{"compound": "Rb2Sc2F4BrCl3", "space_group": "I4mm", "method": "HSE06 hybrid DFT", "remark": "doubtful", "mean electron mass [electron masses]": 1.64}
{"compound": "MgCdGe2P3As", "space_group": "P1", "system": "ε_[010] = +3%, uniaxial", "method": "r2SCAN meta-GGA", "longest distance from As to its first shell of neighbours [Å]": 2.660, "mean transverse strain [%]": -1.026}
{"compound": "NbGe2", "space_group": "I4/mmm", "system": "on the lattice of WGe2", "method": "r2SCAN meta-GGA", "lowest optical phonon at the zone centre (negative if imaginary) [cm⁻¹]": 183.0}
{"compound": "Mg2STe", "space_group": "P3m1", "system": "+2.25% biaxial strain in the (0001) plane", "method": "r2SCAN meta-GGA", "remark": "without LO-TO splitting", "top optical phonon [cm⁻¹]": 344}
{"compound": "rock-salt cadmium oxide", "system": "under biaxial strain of +2.4% in the (001) plane", "method": "DFT (PBEsol)", "volume [Å³ per atom]": 13.4, "lab value": "unstrained CdO (Fm-3m): volume 12.94 Å³/atom (diffraction)"}
{"compound": "rock-salt magnesium selenide", "space_group": "Fm-3m", "system": "under biaxial strain of -3% in the (001) plane", "method": "GW (G0W0 from LDA)", "calculated band gap [eV]": 2.63, "lab value": "unstrained MgSe (zincblende, F-43m): band gap 4.0 eV"}
{"compound": "In6P4SbAs", "space_group": "Cm", "system": "under biaxial strain of +3% in the (010) plane, other dimensions fixed", "method": "DFT (PBEsol)", "energy relative to the unstrained cell [meV/atom]": 20.04, "mean in-plane stress, positive in tension [GPa]": 3.636}
{"compound": "B7N5P2", "space_group": "I-4m2", "method": "DFT (PBEsol)", "shear modulus (Hill average) [GPa]": 268.5, "Young's modulus (Hill average) [GPa]": 614.8, "elastic constant C11 [GPa]": 651.6, "elastic constant C12 [GPa]": 50.77, "elastic constant C13 [GPa]": 148.5}
{"compound": "Rb2NaTa3O9", "space_group": "P-3m1", "system": "using the K2NaTa3O9 cell parameters", "method": "HISS+SOC", "calculated smallest direct gap [eV]": 4.596}
{"compound": "Li2GeSe3", "space_group": "Imm2", "system": "under biaxial strain of +1% in the (001) plane", "method": "HSE06 hybrid DFT", "calculated smallest direct gap [eV]": 1.602, "energy relative to the unstrained cell [meV/atom]": 0.720, "mean in-plane stress, positive in tension [GPa]": 0.482}
{"compound": "Ca3Ag2Al", "space_group": "P4/mmm", "method": "HSE06 hybrid DFT", "volume [Å³ per atom]": 26.2}
{"compound": "LaNi2As2", "space_group": "I4/mmm", "system": "under biaxial strain of +1.5% in the (001) plane", "method": "r2SCAN meta-GGA", "lowest optical phonon at the zone centre (negative if imaginary) [cm⁻¹]": -38.13}
{"compound": "K2TlAsCl6", "space_group": "R3", "method": "rSCAN", "hole mass (harmonic mean over directions) [m_e]": 0.410}
{"compound": "La2PdZnO6", "space_group": "R-3", "method": "HSE06 hybrid DFT", "mean electron mass [electron masses]": 1.08}
{"compound": "SrPdAg", "space_group": "P-6m2", "method": "PET-OMat-S (machine-learned potential)", "volume [Å³ per atom]": 25.6}
{"compound": "SrLaRu2Sn2", "space_group": "P4mm", "method": "DFT-LDA", "volume [Å³ per atom]": 24.2}
{"compound": "PdCuZnAl", "space_group": "P4mm", "method": "r2SCAN meta-GGA", "resistivity times mean free path, ρλ (in the basal plane) [10⁻¹⁶ Ω m²]": 8.380, "resistivity times mean free path, ρλ (along c) [10⁻¹⁶ Ω m²]": 9.266}
{"compound": "Ca2N2Cl", "space_group": "C2/c", "method": "DFT (PBEsol)", "density of states within about 0.2 eV of the Fermi level [states/eV per atom]": 0.387, "shear modulus (Hill average) [GPa]": 28.72, "Young's modulus (Hill average) [GPa]": 73.55, "Poisson's ratio (Hill average)": 0.280, "longitudinal speed of sound in a polycrystal [km/s]": 5.689, "transverse speed of sound in a polycrystal [km/s]": 3.143}
{"compound": "Al4Si4As3P", "space_group": "Cm", "method": "SOGGA", "remark": "doubtful: it includes the strain energy of another functional's geometry", "energy of formation [eV per atom]": -0.19}
{"compound": "WMoPt2", "space_group": "I4/mmm", "method": "r2SCAN meta-GGA", "density [g/cm³]": 18.29, "mean distance to the nearest neighbour [Å]": 2.714, "lattice constant a [Å]": 3.838, "lattice constant c [Å]": 8.263, "shortest distance from W to another atom [Å]": 2.714}
{"compound": "Mg3Al2Se6", "space_group": "R3", "method": "DFT (PBEsol)", "energy of formation [eV per atom]": -1.01}
{"compound": "Ca2Na2SeTeF2", "space_group": "P4mm", "method": "DFT (PBEsol)", "bulk modulus [GPa]": 45}
{"compound": "Sn2Ta3SbO12", "space_group": "P1", "method": "r2SCAN meta-GGA", "density [g/cm³]": 7.800, "mean distance to the nearest neighbour [Å]": 1.945, "lattice constant a [Å]": 4.855, "lattice constant b [Å]": 5.546, "lattice constant c [Å]": 8.982, "mean distance from Sb to its 6 nearest neighbours [Å]": 1.992}
{"compound": "HfZrMo2Ge2", "space_group": "I4mm", "method": "r2SCAN meta-GGA", "energy of formation [eV per atom]": -0.57}
{"compound": "HfVCS", "space_group": "P-6m2", "method": "r2SCAN+SOC", "density of states within about 0.2 eV of the Fermi level [states/eV per atom]": 0.436}
{"compound": "Ga4Ge4TeS3", "space_group": "Pm", "method": "r2SCAN+rVV10", "hole mass (harmonic mean over directions) [m_e]": 0.205, "shear modulus (Hill average) [GPa]": 22.49, "Young's modulus (Hill average) [GPa]": 55.93, "highest zone-centre vibration of the computed cell [cm⁻¹]": 321.8, "energy of mixing from GaGeTe and GaGeS in the R-3m structure [meV/atom]": 9.448, "Poisson's ratio (Hill average)": 0.243}
{"compound": "GeF3", "space_group": "Fm-3m", "method": "r2SCAN meta-GGA", "calculated band gap [eV]": 4.28}
{"compound": "NaGeP", "space_group": "R3m", "method": "PET-OMat-S (machine-learned potential)", "bulk modulus [GPa]": 38}
{"compound": "TaNbWMo", "space_group": "F-43m", "method": "mBEEF", "energy of formation [eV per atom]": -0.13}
{"compound": "Cd3InAlS6", "space_group": "R3m", "system": "using the Zn3InAlS6 cell parameters", "method": "rVV10", "remark": "without LO-TO splitting", "top optical phonon [cm⁻¹]": 412}
{"compound": "W2AlGaS8", "space_group": "Cm", "system": "+2.25% shear strain between [010] and [100]", "method": "HSE06 hybrid DFT", "calculated band gap [eV]": 0.48}
{"compound": "CaMgPH", "space_group": "P4/nmm", "method": "DFT (PBEsol)", "hole mass (harmonic mean over directions) [m_e]": 0.798, "shear modulus (Hill average) [GPa]": 32.01, "Young's modulus (Hill average) [GPa]": 78.64, "elastic constant C11 [GPa]": 122.5, "elastic constant C12 [GPa]": 15.65}